We ran DFT-PBEsol on Na3Bi2SbTe6 [C2/m] (remark: doubtful: it relaxed to a cell whose proportions differ from the given one's by over 8%) and found that its harmonic average of the effective mass of holes over crystal directions is 0.794 m0, its G_VRH is 17.05 GPa, its E_VRH is 43.03 GPa, its highest zone-center phonon frequency of the computed cell is 150.2 cm⁻¹, its ΔH_mix relative to NaBiTe2 (R-3m) and NaSbTe2 (R-3m) is 0.572 meV/atom and its ν_VRH is 0.262.
We ran hybrid DFT (HSE06) on Co2RhAl [P4/mmm] (remark: without LO-TO splitting) and found that its maximum zone-center phonon frequency (no LO-TO splitting) is 296 cm⁻¹.
We ran hybrid DFT (HSE06) on Ti2Al3 [Fdd2] and found that its density of states within about 0.2 eV of the Fermi energy is 0.381 states/eV per atom.
We ran DFT (r2SCAN) on RbY2InS4 [P-6m2] ((11-20) in-plane biaxial strain of -1%) and found that its length of lattice vector a is 3.998 angstrom, its c-axis lattice parameter is 15.02 angstrom, its mass density is 4.012 g/cc, its average nearest-neighbour interatomic distance is 2.866 angstrom, its shortest Y–X distance (X in the first shell) is 2.743 angstrom and its longest Y–neighbour distance in the first coordination sphere is 2.759 angstrom.
We ran DFT (LDA) on V2MoRu [Fm-3m] (remark: doubtful) and found that its average electron speed at the Fermi level is 3.059 10⁵ m/s.
When LiPdP [F-43m] is calculated with MACE-MPA-0 (machine-learned potential) (remark: without LO-TO splitting), the maximum zone-center phonon frequency (no LO-TO splitting) is 297 cm⁻¹.
We ran PET-MAD-S 1.6 (machine-learned potential) on SrNbIr2Al [I-4m2] and found that its average volume per atom is 20.2 Å³ per atom.
We ran DFT (r2SCAN) on SrAlPdGe2 [I-4m2] and found that its ρ × λ parallel to the c axis is 29.89 10⁻¹⁶ Ω m².
We ran HSE12s on MgLaScPt2 [F222] and found that its calculated Eg is 0.00 eV.
We ran GFN1-xTB (tight binding) on InAl2P2As [I-4m2] (ε_[110] = -1.2%, uniaxial) and found that its average volume per atom is 22.8 Å³ per atom.
When ordered Y2Hf0.5Zr0.5N3 [C2/m] is calculated with DFT-PBEsol, the longitudinal acoustic velocity (polycrystalline average) is 7.369 km/s, the polycrystalline transverse sound velocity is 4.491 km/s and the Debye characteristic temperature from elastic data is 624.7 K.
When ordered Hg0.25Cd0.25Zn0.5Te [P-4m2] is calculated with mTASK, the harmonic average of the effective mass of holes over crystal directions is 0.219 m0.
We ran DFT-PBEsol on Y2CuAl3 [P3m1] and found that its compression modulus is 79 GPa.
When copper indium telluride [I-42d] is calculated with hybrid DFT (HSE06), the min. optical phonon freq. at Γ (imag. as negative) is 51.67 cm⁻¹.
We ran DFT-PBEsol on copper nitride [Pm-3m] and found that its average volume per atom is 13.4 Å³ per atom. In experiments on it, the volume is 13.87 Å³/atom (diffraction).
We ran DFT (r2SCAN) on In5GaAl2O12 [P1] (+2% biaxial strain in the (100) plane) (remark: doubtful: the result may have an error that comes from the set-up or the analysis) and found that its longest O–neighbour distance in the first coordination sphere is 2.336 angstrom.